DFT results

With r²SCAN+rVV10, we obtain for tetragonal Ir₂CsSi₂ (I4/mmm) (no spin) a V/N of 23.7 Å³/atom. As measured, Ir (Fm-3m) has a volume of 14.15 Å³/atom (diffraction). With PBEsol, we obtain for hcp iridium a V/N of 14.1 Å³/atom. With r²SCAN, we obtain for monoclinic Hf₃Sc₃C₅ (C2/m) a V/N of 14.1 Å³/atom. Calculations on triclinic thorium diphosphate (P-1) with HSEsol yield a V/N of 17.2 Å³/atom. Calculations on orthorhombic Sc₂₃AgTe₁₂S₂₄ (Pmm2) with HSEsol yield a V/N of 24.4 Å³/atom. With r²SCAN+D4, we obtain for monoclinic Nb₄Ti₂N₃Cl₅F (Cm) a V/N of 16.3 Å³/atom. With r²SCAN, we obtain for tetragonal TlPt₈Mg₇ (I4/mmm) a V/N of 15.8 Å³/atom. With r²SCAN+rVV10, we obtain for monoclinic FrSbS₃ (P2₁) a V/N of 32.6 Å³/atom.